DFT results

Task: estimate the DFT-HSE06 result for Ni$_{4}$PtFe$_{3}$ (No. 2).
Answer: calculated band gap 0.00 eV

Task: estimate the r2SCAN-L result for Cu$_{2}$AuRh (No. 123).
Answer: calculated band gap 0.00 eV

Task: estimate the DFT-r2SCAN result for W$_{2}$TaB$_{4}$ (No. 71).
Answer: calculated band gap 0.00 eV

Task: estimate the DFT-HSE06 result for Pd$_{3}$Ca$_{2}$Sb$_{2}$ (No. 12).
Answer: calculated band gap 0.00 eV

Q: What does HISS give for TiLu$_{2}$MgO$_{6}$ (No. 148)?
A: The calculated band gap is 5.91 eV.

Q: What does DFT-HSE06 give for a (0001)-oriented surface of Al$_{3}$Ti$_{4}$ (No. 176) (9.0 Å film)?
A: The calculated band gap is 0.00 eV.

Task: estimate the HSE12 result for the (010) surface of Cd2ZnSe3 (Imm2) (18.9 Å film).
Answer: calculated band gap 2.25 eV
Experiment gives bulk Cd2ZnSe3 (alloy, P63mc) a band gap of 1.99 eV (295 K, photoluminescence).

Task: estimate the GAM result for a (10-10) film of Sr2CaAg6 (about 7 Å thick ({11-20} on the underlying hexagonal axes), with Au for the outermost Ag).
Answer: calculated band gap 0.00 eV

Task: estimate the r2SCAN+rVV10 result for W$_{2}$BaO$_{6}$ (No. 12).
Answer: calculated band gap 1.52 eV

Q: What does r2SCAN+SOC give for a (11-20)-oriented surface of TaHf$_{2}$VC$_{4}$ (No. 166) (6.3 Å film)?
A: The calculated band gap is 0.00 eV.

Q: What does DFT-r2SCAN give for the (100) surface of ZrTa2N (P4/nmm) (8.2 Å film)?
A: The calculated band gap is 0.00 eV.

Q: What does HISS give for the (001) surface of FeAsSe (P21/c) (10.8 Å film)?
A: The calculated band gap is 1.82 eV.
In the lab, bulk FeAsSe (arsenopyrite type, P21/c) shows a band gap of 0.6 eV (ceramic, thermal gap, from resistivity at 600-900 K, resistivity vs temperature).